When Mo3WSe8 [Pmm2] is calculated with GFN1-xTB (tight binding) (remark: doubtful), the CBM effective mass is 1.11 m₀. We ran MACE-MPA-0 (machine-learned potential) on Na2TaNbO6 [R3] (+2% biaxial strain in the (0001) plane) and found that its elastic strain energy is 6.742 meV per atom and its average in-plane stress (tensile positive) is 4.171 GPa. We ran PBEsol+D3(BJ) on Cs<sub>3</sub>ClBr<sub>2</sub> [P-6m2] and found that its atomic volume is 41.9 A^3/atom. We ran rev-vdW-DF2 on NbMoTe4 [P-6m2] (+3.6% biaxial strain in the (0001) plane) and found that its unit-cell edge length a is 3.733 Å, its c-axis length is 13.56 Å, its ρ is 7.095 g cm⁻³, its average nearest-neighbor distance is 2.794 Å, its smallest first-neighbour distance of niobium is 2.815 Å and its first-shell Nb bond distance (max.) is 2.815 Å. We ran DFT (PBEsol) on Mg<sub>3</sub>Al<sub>2</sub>O<sub>6</sub> [R3m] and found that its harmonic mean of the directional hole effective masses is 2.788 m₀, its G<sub>VRH</sub> is 55.11 GPa, its aggregate Young's modulus Y (VRH) is 148.4 GPa, its single-crystal elastic constant C11 is 241.3 GPa and its single-crystal elastic constant C12 is 150.5 GPa. When WMoSe<sub>2</sub>Te<sub>2</sub> [P-6m2] is calculated with DFT (PBE) (remark: doubtful: it includes the strain energy of another functional's geometry), the formation energy per atom is -0.39 eV/atom. When Na5Cl4Br [R-3m] (+1.2% biaxial strain in the (0001) plane) is calculated with DFT-LDA, the CBM effective mass is 0.36 m₀. As measured, La2Ag2Ti3O10 (I4/mmm) at ambient pressure has a = 3.825, c = 28.884 Å (diffraction). When La<sub>2</sub>Ag<sub>2</sub>Ti<sub>3</sub>O<sub>10</sub> [I4/mmm] (at 5 GPa) is calculated with DFT-LDA, the unit-cell edge length a is 3.771 Å, the c-axis length is 27.36 Å, the ρ is 6.803 g cm⁻³, the average nearest-neighbor distance is 1.963 Å, the smallest first-neighbour distance of oxygen is 1.727 Å and the first-shell O bond distance (max.) is 1.939 Å. When PbMnCl6 [Pmma] is calculated with r2SCAN meta-GGA, the maximum local spin moment is 3.861 Bohr magnetons. When a 2D sheet of molybdic anhydride (MoO<sub>3</sub>) is calculated with DFT (PBEsol), the IP is 8.47 eV. We ran LAK on trimanganese tellurate (Mn<sub>3</sub>TeO<sub>6</sub>) [R3] and found that its magnetization M is 0.51 μ_B/atom. We ran HSEsol on KBa<sub>4</sub>Bi<sub>3</sub>O [I4/mcm] (on the lattice of KBa4Sb3O) and found that its theoretical lowest direct band-gap energy E<sub>dir</sub> is 1.449 eV. We ran revTPSS on TaWTe4 [P-6m2] and found that its N(E) within ~0.2 eV of E<sub>F</sub> is 0.522 states/eV per atom. When ordered Hf<sub>0.5</sub>Ti<sub>0.5</sub>Mo [P2/m] (at 1.5 GPa) is calculated with DFT (PBE), the N(E) within ~0.2 eV of E<sub>F</sub> is 1.108 states/eV per atom. We ran PW91 on elemental sulfur (S) [Pm-3m] (at 4.5 GPa) and found that its N(E) within ~0.2 eV of E<sub>F</sub> is 0.427 states/eV per atom and its average v<sub>F</sub> is 15.26 10⁵ m/s. When Cu<sub>2</sub>InGaO<sub>4</sub> [P-3m1] (+0.8% biaxial strain in the (10-10) plane) is calculated with DFT (PBEsol) (remark: doubtful: it includes the strain energy of another functional's geometry), the elastic strain energy is 4.409 meV per atom. As measured, unstrained SiC (3C, F-43m) has a hole mass of 0.45 m_e. When 3C-carborundum [F-43m] (+3% biaxial strain in the (111) plane, other dimensions held) is calculated with DFT (PBEsol), the harmonic mean of the directional hole effective masses is 0.493 m₀. When SnPb<sub>3</sub>S<sub>4</sub> [Cmmm] is calculated with SevenNet-l3i5 (machine-learned potential), the formation energy per atom is -0.51 eV/atom. We ran PBEsol+SOC on hcp Au [P63/mmc] (-0.8% biaxial strain in the (11-20) plane) and found that its N(E) within ~0.2 eV of E<sub>F</sub> is 0.343 states/eV per atom and its average v<sub>F</sub> is 11.10 10⁵ m/s. Measurements on Co (cubic close-packed (fcc), nanocrystalline, Fm-3m) find an ordered moment of 1.8 μB (film, 21.6 nm, for Co, 300 K, SQUID magnetometry). We ran WC+SOC on Co [Fm-3m] and found that its density of states at the Fermi level is 1.252 states/eV per atom, its average v<sub>F</sub> is 3.552 10⁵ m/s and its maximum local spin moment is 1.666 Bohr magnetons. We ran DFT (PBE) on Mg<sub>3</sub>BIn [Pm-3m] and found that its frequency of the lowest Γ-point optical mode (negative values denote imaginary frequencies) is 99.44 cm^-1. We ran r²SCAN+rVV10 on CdMnS2 [P3m1] (on the lattice of CdMnSe2) and found that its maximum local spin moment is 4.507 Bohr magnetons. We ran HSE06@PBE on Mg6S3SeTe2 [P3m1] and found that its theoretical band gap E<sub>g</sub> is 2.12 eV. Experiment gives AlSb (zincblende, F-43m) a band gap of 1.6 eV (0 K). When wurtzite AlSb [P63mc] is calculated with WC, the theoretical band gap E<sub>g</sub> is 0.88 eV. We ran r2SCAN meta-GGA on ordered ZnSe<sub>0.5</sub>Te<sub>0.5</sub> [P-6m2] (remark: doubtful: it includes the strain energy of another functional's geometry) and found that its formation energy per atom is -0.32 eV/atom. We ran DFT (PBE) on Mn<sub>21</sub>C<sub>6</sub>As<sub>2</sub> [Fm-3m] and found that its theoretical k-mesh bandgap (can be wider than the actual bandgap, values under 0.1 eV given as 0) is 0.00 eV. When ordered Mg<sub>0.375</sub>Zn<sub>0.625</sub>S [Pm] is calculated with r2SCAN meta-GGA, the atomic volume is 20.7 A^3/atom. We ran WC on TaTiC2 [P-6m2] and found that its theoretical band gap E<sub>g</sub> is 0.00 eV. We ran rSCAN on Y<sub>3</sub>LuO<sub>6</sub> [R3] and found that its theoretical band gap E<sub>g</sub> is 4.95 eV. When CdSn<sub>5</sub>O<sub>6</sub> [Cm] (-0.75% uniaxial strain along [100]) is calculated with HSE06+D3(BJ), the theoretical band gap E<sub>g</sub> is 1.04 eV. Experimentally, Li3AsO4 (Pmn21) has a = 6.276 Å (powder X-ray diffraction, on the paper's own axes). Experimentally, unstrained Li3AsO4 (orthorhombic, Pmn21) has a density of 3.07 g/cm³ (288 K). When β-lithium orthoarsenate (+1.2% uniaxial strain along [001]) is calculated with DFT (PBEsol), the unit-cell edge length a is 6.265 Å, the b is 5.385 Å, the c-axis length is 5.030 Å, the ρ is 3.126 g cm⁻³, the average nearest-neighbor distance is 1.810 Å and the smallest first-neighbour distance of arsenic is 1.723 Å. We ran SevenNet-l3i5 (machine-learned potential) on HfZrSiN3 [P3m1] and found that its single-crystal elastic constant C44 is 109.8 GPa, its polycrystalline Poisson's ratio ν (Hill average) is 0.297, its speed of sound (longitudinal, polycrystalline) is 6.444 km s⁻¹, its isotropic aggregate V<sub>S</sub> is 3.461 km s⁻¹ and its Debye characteristic temperature from elastic data is 523.7 K.